Calculated properties

Crystal & Symmetry & Case & Theory & Remark & Calculated smallest direct gap [eV] & experimental value \\
\hline
rhombohedral BaSb$_2$Al$_2$O$_7$ & R32 & +1.2% [11-20] uniaxial strain & DFT (PBEsol) & - & 3.470 & - \\
tetragonal B$_2$NAs & P-4m2 & - & QSGW & - & 1.041 & - \\
rhombohedral MgCd$_3$SeTe$_3$ & R3m & +1.2% shear, axes [11-20] and [0001] & PBE0 & - & 2.310 & - \\
tetragonal ordered Sr$_{0.75}$Ca$_{0.25}$Br$_2$ & I4/mmm & +1.5% [001] uniaxial strain & r2SCAN+rVV10 & - & 4.571 & - \\
trigonal Pb$_3$HgS$_2$Te$_2$ & P3m1 & cell parameters taken from Cd$_3$HgS$_2$Te$_2$ & DFT (r2SCAN) & - & 0.528 & - \\
In2GaN3 & P-3m1 & -1% biaxial strain in the (0001) plane & GLLB-SC & - & 1.365 & - \\
monoclinic YSc$_3$Ga$_2$N$_6$ & P2/m & cell parameters taken from YSc$_3$In$_2$N$_6$ & hybrid DFT (HSE06) & - & 1.475 & - \\
tetragonal ordered PbSe$_{0.25}$Te$_{0.75}$ & P4/mmm & - & DFT (LDA) & - & 0.324 & - \\
rhombohedral NaTlSe$_2$ & R-3m & - & PBEsol+D3 & doubtful: the gap is so narrow that the bands may be crossed or inverted & 0.355 & - \\
orthorhombic ordered Ca$_{0.75}$Sr$_{0.25}$O & Cmmm & - & hybrid DFT (HSE06) & - & 5.091 & - \\
cubic zinc selenide & - & +5.4% shear, axes [110] and [001] & DFT (PBEsol) & - & 1.059 & ZnSe (F-43m): band gap 2.7 eV (p-type) \\
tetragonal ordered Sn$_{0.125}$Ge$_{0.125}$Si$_{0.75}$ & P-42m & -2.4% biaxial strain parallel to (001) & hybrid DFT (HSE06) & - & 0.430 & - \\
tetragonal InGa$_2$AlP$_4$ & P-42m & -0.5% biaxial strain parallel to (001) & DD-r2SCANH & - & 2.349 & - \\
wurtzite cadmium oxide & - & optimized starting from the Cmc2_1 phase & HSE12s & - & 1.403 & CdO (Fm-3m): smallest direct gap 2.28 eV (100 K, thermoreflectance) \\
cubic iridium triantimonide & Im-3 & -2.4% biaxial strain parallel to (111) & sX-LDA & doubtful: the gap is so narrow that the bands may be crossed or inverted & 0.032 & - \\
orthorhombic CsBrF$_2$ & Pnnm & at 2 gigapascals & DFT (PBEsol) & - & 3.580 & - \\